Computed values

Ta<sub>2</sub>Nb<sub>3</sub>W (R-3m) | RPA@r2SCAN | formation energy: 0.10 eV per atom
Hf<sub>3</sub>Al<sub>2</sub>B<sub>4</sub> (R32), uniaxial strain ∥ [1-100]: -0.8% | BEEF-vdW | computed E<sub>g</sub>: 0.00 eV
Y<sub>2</sub>PtTe (R3m) | GGA-PBEsol (remark: doubtful) | phonon resistivity ρ<sub>ph</sub> perpendicular to c at room temperature: 85.44 uOhm cm | phonon-limited electrical resistivity ρ<sub>c</sub> at room temperature: 110.5 uOhm cm | electron-phonon mass enhancement parameter λ: 0.342 | electron mean free path (EMFP) at room temperature: 6.494 nm
CaMgSe<sub>2</sub> (R3m) | DFT-LDA | direction-averaged hole mass m<sub>h</sub> (harmonic mean): 0.351 mₑ
Zr<sub>2</sub>V<sub>3</sub>Ir (R-3m) | r²SCAN | V/N: 16.5 Å³ per atom
K4Na2AsP (P-6m2) | HSE | formation energy: -0.37 eV per atom
Al<sub>2</sub>AsSb (P-4m2) | HSE | single-crystal elastic constant C13: 46.92 GPa | single-crystal elastic constant C33: 100.4 GPa | single-crystal elastic constant C44: 47.68 GPa | Voigt-Reuss-Hill Poisson ratio ν<sub>VRH</sub>: 0.255 | Vickers hardness (empirical model): 5.722 GPa | speed of sound (longitudinal, polycrystalline): 5.362 km s⁻¹
CdSiN<sub>2</sub> (I-42d), under 2 GPa | M06-HF | computed E<sub>g</sub>: 9.53 eV
HfZr3Pb8 (Cm) | PET-OMAD-S (machine-learned potential) | formation energy: -0.06 eV per atom
Sr<sub>2</sub>MnMgO<sub>2</sub>Se<sub>2</sub> (Cm) | HSEsol | computed E<sub>g</sub>: 3.10 eV
CoAsO<sub>4</sub> (C2/m), (100) biaxial strain, ε = -2.4% | rVV10 | energy difference ΔE with respect to the unstrained lattice: 18.45 meV/atom | ⟨σ<sub>∥</sub>⟩ (tension positive): -11.91 GPa
Ta3NbAs4O4 (P1) | r²SCAN | V/N: 15.6 Å³ per atom
Ni<sub>3</sub>In<sub>2</sub>Sn (P6/mmm) | r²SCAN | lattice parameter a: 5.171 angstrom | unit-cell edge length c: 4.398 angstrom | density: 8.551 g cm⁻³ | mean NN distance: 2.609 angstrom
Ba<sub>2</sub>Ag<sub>3</sub>P (Pmm2) | MS0 (remark: doubtful: it includes the strain energy of another functional's geometry) | formation energy: -0.50 eV per atom
cubic aluminum nitride (F-43m), under 1.5 GPa | GGA-PBEsol (remark: without LO-TO splitting) | highest optical phonon frequency at Γ: 659 cm⁻¹; vs measured: AlN (F-43m): highest zone-centre phonon = 646 cm⁻¹ (film, infrared spectroscopic ellipsometry)
Pd<sub>2</sub>CuSn<sub>4</sub> (R-3m), (10-10) biaxial strain, ε = -0.8% | GGA-PBEsol | lowest zone-centre optic mode frequency (negative when imaginary): 52.72 cm⁻¹